1. Sn2ZrTiO6 [I4mm]: DFT-PBEsol cell volume per atom 13.4 Å^3/atom
2. RuNbO4 (ruthenium niobium oxide) [I-4m2, tetragonal]: SevenNet-l3i5 (machine-learned potential) cell volume per atom 12.8 Å^3/atom
3. Ge5Sn3 [P3m1], -2% biaxial strain in the (11-20) plane: GFN1-xTB (tight binding) cell volume per atom 26.8 Å^3/atom
4. Nb2CN [P4/mmm], +4.5% uniaxial strain along [100]: PET-OMat-S (machine-learned potential) cell volume per atom 11.4 Å^3/atom
5. Zn6SSe2Te3 [P3m1, trigonal]: Stillinger-Weber (force field) cell volume per atom 25.2 Å^3/atom
6. Si3GePd2 [F222]: DFT (r2SCAN) cell volume per atom 15.4 Å^3/atom
7. GeSi3C3Sn [C2, monoclinic], biaxially strained by +1.5% in the (001) plane: PET-OMAD-S (machine-learned potential) cell volume per atom 14.0 Å^3/atom
8. GeGa2Te4 [I-4m2, tetragonal]: DFT-PBE cell volume per atom 28.0 Å^3/atom
9. SnSi2O6 [C2]: MACE-MPA-0 (machine-learned potential) cell volume per atom 14.9 Å^3/atom
10. β-HgS [F-43m]: Stillinger-Weber (force field) cell volume per atom 25.1 Å^3/atom [experiment: volume 25.05 Å³/atom (diffraction)]
11. B2 TiRu [Pm-3m, cubic]: MACE-MPA-0 (machine-learned potential) cell volume per atom 14.6 Å^3/atom [experiment: volume 14.42 Å³/atom (diffraction)]
12. intermetallic MnFePt [I4mm, tetragonal]: MACE-MPA-0 (machine-learned potential) cell volume per atom 13.8 Å^3/atom
13. Au2Se3 (gold selenide) [Fdd2, orthorhombic]: SevenNet-0 (machine-learned potential) (remark: doubtful: it relaxed to a cell whose proportions differ from the given one's by over 8%) cell volume per atom 26.1 Å^3/atom
14. Cd2TiSnO6 (cadmium titanium tin oxide) [R3, rhombohedral], biaxially strained by -1.6% in the (0001) plane: PET-MAD-S 1.6 (machine-learned potential) cell volume per atom 12.2 Å^3/atom
15. Mg2ZnO3 (magnesium zinc oxide) [P3m1, trigonal]: DFT (LDA) cell volume per atom 11.5 Å^3/atom
16. NbP (niobium phosphide) [I4_1md, tetragonal], at p = 6 GPa: DFT-PBE cell volume per atom 15.7 Å^3/atom
17. CaTiO3 (calcium titanium oxide) [P4mm, tetragonal]: DFT-PBEsol cell volume per atom 11.6 Å^3/atom [experiment: CaTiO3 (Pnma): volume 11.17 Å³/atom (diffraction)]
18. α-GaN: revTPSS cell volume per atom 11.5 Å^3/atom [experiment: volume 11.52 Å³/atom (diffraction)]
19. ordered Rb0.5Li0.5Te0.25Se0.75 [P3m1, trigonal], at p = 0.5 GPa: DFT-PBE cell volume per atom 31.8 Å^3/atom
20. ordered AlAs0.5Sb0.5 [Cm, monoclinic]: PET-OMat-S (machine-learned potential) cell volume per atom 26.8 Å^3/atom
21. AgNbO3 [Fd-3m]: r²SCAN+D3(BJ) cell volume per atom 14.0 Å^3/atom [experiment: AgNbO3 (Pbcm): volume 12.15 Å³/atom (292 K, diffraction)]
22. PTaO4 [Cmmm, orthorhombic]: MACE-MPA-0 (machine-learned potential) cell volume per atom 10.3 Å^3/atom
23. intermetallic Ag3Cd [P6_3/mmc, hexagonal], -1% strain applied along the [11-20] axis: DFT-PBEsol cell volume per atom 17.3 Å^3/atom
24. V3S4 [P63/m]: DFT-PBE cell volume per atom 16.6 Å^3/atom [experiment: volume 16.99 Å³/atom (295 K, diffraction)]